Computed values

With PET-MAD-S 1.6+D3(BJ) (machine-learned potential), we obtain for Pb2ZnBeN4 (I-4, tetragonal) a compression modulus of 138 GPa. With PET-MAD-S 1.6+D3(BJ) (machine-learned potential), we obtain for Li4RbCsP2 (Pmm2, orthorhombic) a polycrystalline shear modulus in the Voigt-Reuss-Hill approximation of 15.13 GPa, a Hill Young's modulus E_H of 37.11 GPa, a highest zone-center phonon frequency of the computed cell of 493.0 1/cm, a Voigt-Reuss-Hill Poisson ratio ν_VRH of 0.226, a longitudinal wave velocity of the polycrystalline aggregate of 3.965 km/s and a shear sound speed (polycrystalline) of 2.358 km/s. Calculations on tetragonal yttrium dicarbide (+2% (001) biaxial strain, out-of-plane dimension fixed) with HISS yield a DOS near E_F (about ±0.2 eV) of 0.221 states/eV per atom, a mean magnitude of the group velocity on the Fermi surface of 10.68 10⁵ m/s, a strain energy E_s of 8.721 meV per atom and a direction-averaged in-plane stress σ_ip (positive for tension) of 4.878 GPa. With r2SCAN meta-GGA, we obtain for SnAl2In (Fm-3m, cubic) (in the InGa2Sn lattice) (remark: doubtful) a DOS near E_F (about ±0.2 eV) of 0.430 states/eV per atom and a mean magnitude of the group velocity on the Fermi surface of 12.77 10⁵ m/s. Calculations on Bi2Sc6SbS3 (C2/m, monoclinic) (-0.8% strain applied along the [010] axis) with r2SCAN meta-GGA (remark: without LO-TO splitting) yield an ω_max(Γ) of 299 1/cm. Calculations on PbNa2I4 (Cmmm, orthorhombic) (+2.4% (001) biaxial strain, out-of-plane dimension fixed) with r2SCAN meta-GGA yield a strain energy E_s of 3.474 meV per atom and a direction-averaged in-plane stress σ_ip (positive for tension) of 0.553 GPa. With r2SCAN meta-GGA, we obtain for Hf4AlC2As (P-6m2) (on the lattice of Hf4SnC2As) a phonon-limited basal-plane resistivity at 300 K of 22.67 micro-ohm cm, a phonon resistivity ρ_ph parallel to c at T = 300 K of 113.3 micro-ohm cm, an electron-phonon coupling parameter of 0.492 and an electron mean free path λ (300 K) of 5.151 nm. With HSE06 hybrid DFT, we obtain for MoPtAl2 (P4/mmm) a DOS near E_F (about ±0.2 eV) of 0.433 states/eV per atom and a mean magnitude of the group velocity on the Fermi surface of 3.242 10⁵ m/s. Calculations on ordered YIn1.5Al1.5 (Pmmm, orthorhombic) with MACE-MPA-0 (machine-learned potential) yield a mean atomic volume of 22 A^3/atom. Calculations on AlGaB2N4 (R3m, rhombohedral) (biaxially strained by +1% in the (0001) plane) with r2SCAN meta-GGA yield a strain along the (0001) plane normal of -0.298 %. With r2SCAN meta-GGA, we obtain for B20 cobalt monosilicide (+3% strain applied along the [111] axis) a strain energy E_s of 9.333 meV per atom and a uniaxial normal stress (compression negative) of 9.277 GPa. With PBEsol+DMFT, we obtain for SnCoCa (P4/nmm, tetragonal) a max. long-lived d moment (PM state) of 0.663 μ_B, a largest instantaneous d-shell magnetic moment of 1.512 μ_B and a mass enhancement factor of 2.129. With r2SCAN meta-GGA, we obtain for InNaRb2I4 (P2/m, monoclinic) (biaxially strained by -1.5% in the (100) plane) a distance from Rb to its farthest first-shell neighbor of 3.717 angstrom and a strain along the (100) plane normal of 1.786 %. With r2SCAN meta-GGA, we obtain for Cu2Pd3Ge (Cmmm, orthorhombic) (under uniaxial strain of -3% in the [010] direction, other dimensions fixed) (remark: without LO-TO splitting) an ω_max(Γ) of 235 1/cm. Calculations on Hg5CdS4Te2 (P3m1, trigonal) with Stillinger-Weber (force field) yield a polycrystalline shear modulus in the Voigt-Reuss-Hill approximation of 19.31 GPa, a Hill Young's modulus E_H of 51.86 GPa, an elastic constant C11 of 77.84 GPa, an elastic constant C12 of 41.54 GPa, an elastic constant C13 of 41.19 GPa and an elastic constant C33 of 92.68 GPa. Calculations on Pb4SnSe2Te3 (R3m) with HSE06 hybrid DFT yield a mean atomic volume of 32 A^3/atom. Calculations on Al2CuHf (P4/mmm, tetragonal) with revTPSS yield a mean atomic volume of 16 A^3/atom. With DFT (PBEsol), we obtain for BeLiKTe2 (P3m1, trigonal) an elastic constant C13 of 14.12 GPa, an elastic constant C33 of 52.18 GPa, an elastic constant C44 of 16.23 GPa, a Voigt-Reuss-Hill Poisson ratio ν_VRH of 0.270, a longitudinal wave velocity of the polycrystalline aggregate of 3.536 km/s and a shear sound speed (polycrystalline) of 1.984 km/s. Calculations on SrSb2Sc2O7 (R32, rhombohedral) with DFT (PBEsol) (remark: doubtful: two programs disagree under PBEsol) yield a birefringence Δn (n_e − n_o) of -0.125. In the lab, SrLiSb (Pnma) shows a volume of 27.29 Å³/atom (diffraction). With GAM, we obtain for SrLiSb (P4/nmm, tetragonal) a mean atomic volume of 29 A^3/atom. With PET-OMAD-S (machine-learned potential), we obtain for Ge5Si7 (P3m1, trigonal) a formation energy from the elements of 0.0 eV atom⁻¹. Calculations on ZnCuTiMg (F-43m, cubic) with SevenNet-l3i5 (machine-learned potential) (remark: without LO-TO splitting) yield an ω_max(Γ) of 265 1/cm. With r²SCAN+D3(BJ), we obtain for Ti2ZrSe6 (R-3, rhombohedral) (biaxially strained by +3% in the (0001) plane) (remark: without LO-TO splitting) an ω_max(Γ) of 264 1/cm. Calculations on GaPdBaSi2 (I4mm, tetragonal) with HSE06 hybrid DFT yield a DOS near E_F (about ±0.2 eV) of 0.274 states/eV per atom, a polycrystalline shear modulus in the Voigt-Reuss-Hill approximation of 39.37 GPa, a Hill Young's modulus E_H of 100.4 GPa, an elastic constant C11 of 126.7 GPa, an elastic constant C12 of 49.28 GPa and an elastic constant C13 of 50.73 GPa.